DFT results

formula	space group	measured	method	K_0 [GPa]
MnFeGaO4	Imma	-	r2SCAN+U	179
LaFeAsO (lanthanum iron oxyarsenide)	P4/nmm	bulk modulus = 100 GPa (powder)	r²SCAN	82